{"formula": "chromium uranium oxide Cr2UO6", "sg": "P-31m", "measured": "volume = 11.07 Å³/atom (diffraction)", "xc": "r2SCAN+U", "cell volume per atom [A^3/atom]": 11.1}
{"formula": "strontium rhodium tantalum oxide Sr2RhTaO6", "sg": "I4/m", "xc": "r2SCANh", "cell volume per atom [A^3/atom]": 12.4}
{"formula": "niobium vanadium carbide Nb2V2C3", "sg": "C2/m", "xc": "DFT-r2SCAN", "cell volume per atom [A^3/atom]": 11.4}
{"formula": "GaIr2O6", "sg": "P-421m", "xc": "DFT-r2SCAN", "cell volume per atom [A^3/atom]": 10.4}
{"formula": "NaSrCaSi4O10F", "sg": "P-1", "xc": "DFT-r2SCAN", "cell volume per atom [A^3/atom]": 13.1}
{"formula": "In2SeS2", "sg": "P6_1", "xc": "DFT-HSE06", "cell volume per atom [A^3/atom]": 28.3}
{"formula": "gadolinium gallium fluoride GdGaF6", "sg": "R-3", "xc": "DFT-r2SCAN", "cell volume per atom [A^3/atom]": 15.2}
{"formula": "calcium tungsten fluoride CaWF6", "sg": "R-3", "xc": "DFT-r2SCAN", "cell volume per atom [A^3/atom]": 16.9}
{"formula": "lanthanum titanium oxide La4Ti3O12", "sg": "R-3", "measured": "volume = 12.33 Å³/atom (diffraction)", "xc": "r2SCAN+rVV10", "cell volume per atom [A^3/atom]": 12.2}
{"formula": "MgZr(BO3)2", "sg": "R-3", "xc": "DFT-r2SCAN", "cell volume per atom [A^3/atom]": 9.9}
{"formula": "fluorite-type PtGa2", "sg": "Fm-3m", "measured": "volume = 17.21 Å³/atom (diffraction)", "xc": "DFT-r2SCAN", "cell volume per atom [A^3/atom]": 17.4}
{"formula": "tungsten aluminum bismuth arsenide WAl15Bi8As8", "sg": "C2", "xc": "r2SCAN+rVV10", "cell volume per atom [A^3/atom]": 26.9}